Calculated properties

PBE gives HfSn3O8 (space group Fmm2) (under an applied pressure of 3 GPa) a computed bandgap of 2.8 eV. PBEsol gives IrCuGa6 (space group P-6m2) an average volume per atom of 16 Å3/atom. r2SCAN predicts that RuTaO4 (space group Cmmm) (under an applied pressure of 5 GPa) has a N(E) within ~0.2 eV of EF of 0.459 states/eV per atom, a spin polarisation near the Fermi level of -82.77 % and a maximum site-projected spin moment of 0.815 μ_B. PET-OMat-S (machine-learned potential) gives yttrium metaborate (YB3O6) (space group Ibam) (+2.4% biaxial strain in (100), no Poisson relaxation) an E_strained − E_unstrained of 14.20 meV atom⁻¹ and an average in-plane normal stress (+ tensile, − compressive) of 8.771 GPa. PBEsol predicts that anatase-type zirconia (under biaxial strain of -3% in the (110) plane) has a computed bandgap of 3.7 eV. Experimentally, unstrained ZrO2 (phase not stated) has a band gap of 5.8 eV (indirect). PBE predicts that aluminum niobate (AlNbO4) (space group P-4m2) (remark: doubtful) has an electron band mass of 0.71 mₑ. GW (G₀W₀@PBE) predicts that zinc-blende CdSe (space group F-43m) (at 6 GPa) has a computed bandgap of 1.5 eV. In experiments on CdSe (zincblende, F-43m) at ambient pressure, the band gap is 1.7 eV (300 K). PBEsol predicts that HfSi5N8 (space group Pm) (under biaxial strain of +2.4% in the (001) plane) has an a-axis length of 7.959 angstrom, a lattice constant b of 3.057 angstrom, a unit-cell edge length c of 7.761 angstrom, a ρ_calc of 4.350 g/cm3, an average nearest-neighbor distance ⟨dNN⟩ of 1.763 angstrom and a minimum first-shell coordination distance d_min of N of 1.693 angstrom. PBE gives B2 TiRu (+2% uniaxial deformation along [001]) a N(E) within ~0.2 eV of EF of 0.276 states/eV per atom, a mean magnitude of the group velocity on the Fermi surface of 6.221 10⁵ m/s, an E_strained − E_unstrained of 5.348 meV atom⁻¹ and a tension-positive uniaxial stress of 6.362 GPa. HSEsol gives rhombohedral germanium selenide (space group R3m) a computed minimum direct band gap of 0.628 eV. Experimentally, GeSe (Pnma) has a smallest direct gap of 1.15 eV (single crystal, room-temperature absorption). SevenNet-l3i5 (machine-learned potential) predicts that CrMn2GaN (space group P4/mmm) (P4/mmm ordered phase, 33% dissimilar pairs) has an average volume per atom of 11 Å3/atom. PBEsol gives ordered Ta0.5Nb0.5C (space group P4/mmm) a N(E) within ~0.4 eV of EF of 0.333 states/eV per atom and a ΔE vs. R-3m order of 1.128 meV atom⁻¹. PBEsol gives rhombohedral Sb (space group R-3m) (-2% biaxial strain in the (0001) plane) (remark: without LO-TO splitting) a highest optical phonon frequency at Γ of 134 1/cm. When unstrained Sb (rhombohedral beta-phase (grey arsenic type), R-3m) is measured, the highest zone-centre phonon is 149.2 cm⁻¹ (Raman spectroscopy). optB88-vdW predicts that CaAu2Cd (space group Fm-3m) has a formation energy of -0.6 eV atom⁻¹. optB88-vdW gives Ba2ZrPbO6 (space group Fm-3m) (remark: without LO-TO splitting) a highest optical phonon frequency at Γ of 733 1/cm. PBEsol gives HfTa3O8 (space group C2/m) a N(E) within ~0.4 eV of EF of 0.435 states/eV per atom. PBE+D3(BJ) gives ordered In0.5Ga0.5Se0.5Te0.5 (space group P-6m2) (under an applied pressure of 4 GPa) a relative volume change of -9.692 %. PBEsol predicts that silicon carbide (SiC) (space group P-6m2) has a formation energy of 1.0 eV atom⁻¹. When SiC (3C, F-43m) is measured, the formation enthalpy is -62.7 kJ/mol (298 K). PET-OMat-S (machine-learned potential) predicts that AuCu2Sn (space group P-6m2) has a formation energy of 0.1 eV atom⁻¹. PBEsol gives MgNiTi2O6 (space group R3) (+2% biaxial strain in (0001), no Poisson relaxation) an average nearest-neighbor distance ⟨dNN⟩ of 1.921 angstrom, a minimum first-shell coordination distance d_min of Ti of 1.881 angstrom and a maximum distance from Ti to its first-shell neighbors of 2.120 angstrom. GFN1-xTB (tight binding) predicts that Ge3Si (space group P3m1) (-0.75% biaxial strain in the (0001) plane) has an average volume per atom of 23 Å3/atom. PBEsol predicts that TaW2 (space group Fmmm) has an a-axis length of 3.185 angstrom, a lattice constant b of 4.533 angstrom, a unit-cell edge length c of 13.50 angstrom, a ρ_calc of 18.70 g/cm3 and an average nearest-neighbor distance ⟨dNN⟩ of 2.728 angstrom. PBEsol gives WFeCu2Sb2 (space group P4mm) (+4.5% uniaxial deformation along [110]) a mean strain normal to the load axis of -1.026 %. PBEsol predicts that Hf3Zr3AlSn (space group R-3) has a N(E) within ~0.4 eV of EF of 1.129 states/eV per atom. r2SCAN predicts that ordered TiTe0.25S0.75 (space group P-6m2) (+3% [1-100]/[11-20] shear strain) has a N(E) within ~0.2 eV of EF of 0.609 states/eV per atom, an E_strained − E_unstrained of 2.719 meV atom⁻¹ and a shear stress of 1.765 GPa. WC predicts that TaW3N4 (space group P-3m1) has a N(E) within ~0.2 eV of EF of 0.299 states/eV per atom. r2SCAN predicts that GdRu2Ge2 (space group I4/mmm) (cell parameters taken from GdRu2Si2) has a net magnetic moment μ of 1.4 μB/atom. Experiment gives unstrained GdRu2Ge2 (I4/mmm) a saturation moment per atom of 1.4 μB (in a saturating field, 2 K, vibrating-sample magnetometry). PBE gives Hf2CSi (space group R-3m) (+3.38% [11-20]/[0001] shear strain) an average nearest-neighbor distance ⟨dNN⟩ of 2.394 angstrom, a minimum first-shell coordination distance d_min of C of 2.278 angstrom and a maximum distance from C to its first-shell neighbors of 2.289 angstrom. PBEsol gives ordered Al0.5In0.5GaO3 (space group P-3m1) an electron band mass of 0.24 mₑ. LDA gives Cu2PdSn (space group P21/m) (under biaxial strain of +1% in the (001) plane) a N(E) within ~0.2 eV of EF of 0.358 states/eV per atom. rev-vdW-DF2 gives VPtS4 (space group P-3m1) (cell parameters taken from SnPtS4) a N(E) within ~0.2 eV of EF of 0.579 states/eV per atom, a spin polarisation near the Fermi level of 79.13 % and a maximum site-projected spin moment of 1.270 μ_B. PBEsol predicts that a 2D slab of antimony telluride (Sb2Te3) has an ionization energy of 4.9 eV.